First-principles data

We ran HSE06 on silver aluminium sulfide (#65) and found that its theoretical bandgap energy is 2.70 eV. Experiment gives AgAlS2 (I-42d) a band gap of 3.19 eV (the energy of the direct band-edge exciton, at 300 K, by thermoreflectance spectroscopy, on a single crystal). When Th2AsCl2 (R-3m) is calculated with PBE, the average volume per atom is 31.2 Å3/atom. When RbK2AuSi4 (#115) is calculated with r2SCAN+rVV10, the density ρ is 3.24 g cm⁻³ and the crystal binding energy relative to isolated atoms is 3.35 eV/atom. When LaAuSn (#186) is calculated with the RPA on formation and cohesion (on PBEsol's orbitals) (remark: from white Sn), the ΔEf^RPA is -0.92 eV/atom. We ran r2SCAN on SrCa5Sn3 (#156) and found that its net magnetic moment μ is 0.00 μB per atom. We ran r2SCAN on Hg2GaWO6 (#44) (spin-paired calculation) and found that its ΔHf is -1.48 eV/atom. When Ba3AsI3 (#47) is calculated with r2SCAN, the net magnetic moment μ is 0.00 μB per atom. We ran r2SCAN on Gd(OH)2Cl (#11) and found that its theoretical minimum vertical gap between the valence and conduction bands is 4.67 eV. When PdSiBr7 (P-1) is calculated with r2SCAN, the theoretical minimum vertical gap between the valence and conduction bands is 0.72 eV. When Nb2BC (#63) is calculated with r2SCAN, the net magnetic moment μ is 0.00 μB per atom. When Ba2CuScO4 (P4/mmm) is calculated with r2SCAN, the rigidity modulus is 39 GPa and the modulus of elasticity is 103 GPa. We ran r2SCAN on Pd2AuHg (Fm-3m) and found that its ΔHf is -0.20 eV/atom. When Rb3FeO3 (C2/m) is calculated with r2SCAN+rVV10, the net magnetic moment μ is 0.00 μB per atom. When V3SiO6 (#2) is calculated with r2SCAN+U, the density ρ is 4.78 g cm⁻³ and the formation energy ΔEcp relative to the most competing phases is 78 meV/atom. When CsFe2As2 (#139) is calculated with PBE, the maximum on-site magnetic moment is 2.15 μB, the net magnetization is 0.00 T, the magnitude of the spin polarization at the Fermi level is 0.0 % and the magnetic energy difference ΔE = E_other − EFM (lowest-energy other order) is -59 meV per magnetic atom. When potassium hexafluorobismuthate (#148) is calculated with HSE06 with spin-orbit coupling, the Eg,dir − Eg (HSE06+SOC) is 0.00 eV and the HSE06 energy gap without minus with spin-orbit interaction is -0.04 eV. We ran r2SCAN+rVV10 on RuReCl6 (#162) and found that its ΔHf is -0.82 eV/atom. We ran r2SCAN on Zn2Mn3Si5N10 (#8) and found that its theoretical minimum vertical gap between the valence and conduction bands is 2.02 eV. When CsTaS3 (#36) is calculated with r2SCAN, the theoretical minimum vertical gap between the valence and conduction bands is 1.47 eV. When Li6TlNbO6 (R-3m) is calculated with HSE06, the theoretical bandgap energy is 4.58 eV. We ran r2SCAN on α-lithium metaborate and found that its rigidity modulus is 36.6 GPa and its modulus of elasticity is 92 GPa. When sodium scandium tetrafluoride (#143) is calculated with HSE06, the theoretical minimum vertical gap between the valence and conduction bands is 8.60 eV. We ran HSE06 on Cs3LaBr6 (P21/c) and found that its theoretical minimum vertical gap between the valence and conduction bands is 5.90 eV. When Pr2O2(O2) (C2/c) is calculated with r2SCAN, the density ρ is 6.35 g cm⁻³. We ran r2SCAN on KCr2H7 (Amm2) and found that its spin polarisation of the current along its most favourable direction is 0.0 %, its maximal altermagnetic spin-splitting energy is 0.00 eV, its average altermagnetic (AM) splitting of opposite-spin bands is 0.000 eV and its altermagnetic (AM) stabilisation energy ΔE = min(E_non-AM) − min(EAM) is -204.9 meV per magnetic atom. We ran r2SCAN on W2Co5Al3 (#87) and found that its net magnetic moment μ is 0.60 μB per atom. When Mn2FeSi (#216) is calculated with r2SCAN, the incompressibility is 136 GPa. When SnSe (Pmmn) is calculated with r2SCAN, the ΔHf is -0.41 eV/atom. Measurements on SnSe (Pnma) find a formation enthalpy of -91 kJ/mol (298 K, thermochemical tables). When GdAuSb (#194) is calculated with r2SCAN, the density ρ is 10.54 g cm⁻³, the formation energy ΔEcp relative to the most competing phases is 2 meV/atom, the crystal binding energy relative to isolated atoms is 4.30 eV/atom and the density of states at the Fermi level is 0.04 per eV per atom. When Na3Au (#193) is calculated with PBE, the ΔHf is -0.14 eV/atom. We ran HSE06 on Na3SbTe4 (I-43m) and found that its theoretical bandgap energy is 0.41 eV. When MnInOsO6 (P-421m) is calculated with r2SCAN, the maximum on-site magnetic moment is 2.43 μB, the net magnetization is 0.00 T and the magnetic energy difference ΔE = E_other − EFM (lowest-energy other order) is -107.2 meV per magnetic atom.